Computed values

alpha-germanium(II) selenide; r²SCAN+D4; V/N 23.9 Å3/atom [observed: volume 22.91 Å³/atom (diffraction)]
TiRuP [No. 189]; r²SCAN; V/N 13.7 Å3/atom
AgZn2InS4 [No. 82]; r²SCAN+rVV10; V/N 21.6 Å3/atom
Sr3Sn4Se7 [No. 5]; r²SCAN+rVV10; V/N 29.2 Å3/atom